formula; space group; system; theory; remark; result; measured
HfV6Sn6; P6/mmm; -; PET-MAD-S 1.6 (machine-learned potential); -; lowest optical phonon at the zone centre (negative if imaginary) 61.98 cm⁻¹; -
LaNNiSi; P4/nmm; -; SevenNet-l3i5 (machine-learned potential); -; volume 16 Å³ per atom; -
Ga3Mg2Pd2; -; (001) film, around 12 Å in thickness, indices relative to the ordered structure's axes; r2SCAN meta-GGA; -; density of states within about 0.2 eV of the Fermi level 0.338 states/eV per atom; -
MoCu3Se4; P-43m; -; optB88-vdW; -; density of states within about 0.4 eV of the Fermi level 0.768 states/eV per atom; -
(11-20)-oriented BIr surface; P-6m2; 4.5 Å thick film; r2SCAN meta-GGA; -; density of states within about 0.2 eV of the Fermi level 0.567 states/eV per atom; -
hexagonal-diamond Ge; -; Ni_Ge, 1/48 substitution; r2SCAN+rVV10; doubtful; "net spin moment of the cell 0.250 μB; largest spin moment on one atom 0.117 μB"; -
(110)-oriented Ba2IrO6 surface; Fm-3m; 8.6 Å thick film; v2-sregTM; -; density of states within about 0.2 eV of the Fermi level 0.786 states/eV per atom; -
Fe; Fm-3m; Li substituting for Fe, 1 in 27; HSE12s; -; "density of states within about 0.4 eV of the Fermi level 0.497 states/eV per atom; spin polarisation near the Fermi level -65.30 %; largest spin moment on one atom 3.416 μB"; -
MgScGa; P31m; neutral Sc vacancy, 27-atom cell, from the pure elements; GGA-PBEsol; -; formation energy 2.7 eV; -
(11-20)-oriented BiSc2Se surface; R3m; 5.8 Å thick film; r2SCAN meta-GGA; -; work function 3.8 eV; -
AgBr3Cl3KRe; P1; -; GGA-PBEsol; -; mean electron effective mass 1.38 electron masses; -
(001)-oriented Cs2F4Hg surface; I4/mmm; 21.4 Å thick film; WC; -; electron affinity 2.4 eV; -
(100)-oriented AlAs2B2P surface; Imm2; 7.0 Å thick film; SCAN; -; electron affinity 4.9 eV; -
B2Mo2Ta; P4/mbm; -; GGA-PBEsol; -; formation energy -0.5 eV per atom; -
Hf2S8TiZr; P3m1; Zr_Hf⁰ (site 1 of 2), 36-atom cell, μi = μi(pure element); DFT-LDA; doubtful: it includes the strain energy of another functional's geometry; formation energy 0.0 eV; -
KPtRbTe2; Imm2; -; SevenNet-l3i5+D3(BJ) (machine-learned potential); -; "shear modulus (Hill average) 9.42 GPa; Young's modulus (Hill average) 25.37 GPa; Poisson's ratio (Hill average) 0.347; longitudinal speed of sound in a polycrystal 2.635 km/s; transverse speed of sound in a polycrystal 1.274 km/s; elastic Debye temperature 133.0 K"; -
AsCo5Cr; P4/mmm; Ni_Co (12-fold site), 1/20 substitution; r2SCAN meta-GGA; doubtful; "density of states within about 0.4 eV of the Fermi level 0.896 states/eV per atom; spin polarisation near the Fermi level -74.17 %; net spin moment of the cell 6.822 μB; largest spin moment on one atom 2.348 μB"; -
H4Mg4P3Ra4Sb; P3m1; -; SCAN0; doubtful: it includes the strain energy of another functional's geometry; energy of mixing from RaMgPH and RaMgSbH in the P3m1 structure 8.206 meV/atom; -
NiAgF2; R-3m; (11-20) surface, 7.3 Å film; AM05; -; net magnetic moment 0.5 μB per atom; -
(110)-oriented Ge2Se2SnTe surface; Cmc2_1; 17.1 Å thick film; TPSS; -; electron affinity 3.6 eV; -
Ge8Si3Sn3; Cm; Al_Ge (site 5 of 8), 1/16 substitution; PET-MAD-S 1.6 (machine-learned potential); -; substitution energy 0.0 eV; -
PtTe; P6_3/mmc; -; r2SCAN meta-GGA; -; volume 22 Å³ per atom; volume 19.93 Å³/atom (diffraction)
Ni2Si2Zr; I4/mmm; Cu_Ni, 1/10 substitution; DFT-LDA; doubtful: it includes the strain energy of another functional's geometry; substitution energy 0.8 eV; -
CoCuNi2; P4/mmm; Ni_Co⁰, 32-atom supercell; r2SCAN meta-GGA; -; "density of states within about 0.4 eV of the Fermi level 0.824 states/eV per atom; spin polarisation near the Fermi level -64.32 %; net spin moment of the cell 23.59 μB; largest spin moment on one atom 2.044 μB"; -